Calculated properties

crystal & symmetry & system & experiment & theory & volume per atom [Å3/atom] \\
\hline
Au$_5$Sc & P$\bar{6}$2m, hexagonal & - & - & PET-OMat-S (machine-learned potential) & 18.3 \\
Bi$_3$Al$_2$Ga$_3$Sb$_2$ & C2, monoclinic & - & - & HSE06 & 30.8 \\
germanium diphosphide (GeP$_2$) & Pa$\bar{3}$, cubic & - & - & MACE-MPA-0 (machine-learned potential) & 18.1 \\
AlMnF$_5$ & Immm, orthorhombic & +2.4% biaxial strain in the (100) plane & unstrained AlMnF5 (Cmcm): volume = 12.03 Å³/atom (diffraction) & CHGNet 0.3.0 (machine-learned potential) & 13.2 \\
ordered SrScIn$_{0.25}$Ga$_{0.75}$ & I4mm, tetragonal & - & - & r²SCAN & 29.6 \\
Zn4S3Se & P-4m2 & - & - & HSE06 & 20.7 \\
CuV$_2$S$_4$ & Imm2, orthorhombic & at 20 GPa & - & WC & 13.8 \\
PbAg$_2$SrCl$_6$ & R$\bar{3}$, rhombohedral & - & - & r²SCAN+rVV10 & 28.4 \\
NiLaSb$_2$ & P4/nmm, tetragonal & +1% biaxial strain in the (110) plane & - & SevenNet-0 (machine-learned potential) & 24.8 \\
AgLaPbSeTe$_2$ & Cmcm, orthorhombic & - & - & GGA-PBEsol & 28.8 \\
InY$_3$Mg$_2$ & P$\bar{3}$m1, trigonal & - & - & r²SCAN+SOC & 27.0 \\
cubic indium oxide & - & - & volume = 12.94 Å³/atom (diffraction) & PET-OMAD-S+D3(BJ) (machine-learned potential) & 12.9 \\
AlCu$_2$Pt & F$\bar{4}$3m, cubic & - & - & PET-OMat-S (machine-learned potential) & 13.4 \\
Ga$_2$SbS$_4$ & I4/m, tetragonal & +2.4% biaxial strain in the (001) plane & - & mBEEF & 26.8 \\
ZnHgCd$_4$Te$_6$ & P3m1, trigonal & - & - & SevenNet-l3i5 (machine-learned potential) & 35.4 \\
NiAl & P3m1 & - & NiAl (Pm-3m): volume = 11.96 Å³/atom (diffraction) & GGA-PBEsol & 12.5 \\